First-principles data

formula; symmetry; case; functional; work function [eV]; observed
magnesium oxide (MgO); -; film with its surfaces parallel to the (110) planes, approximately 8 Å thick, with Cu on the outermost Mg sites; LDA; 5.84; -
HfZrCN(112̄0); P3m1, #156; film thickness 4.8 Å; GGA-PBE; 3.41; -
TaWMo(110); Fmm2, #42; film thickness 5.3 Å; GGA-PBE; 4.12; -
gallium selenide (GaSe); P6₃/mmc, #194; (112̄0) face, film thickness 13.4 Å; r²SCAN; 4.98; GaSe (P-6m2): work function 5.2 eV (ultraviolet photoemission in ultrahigh vacuum)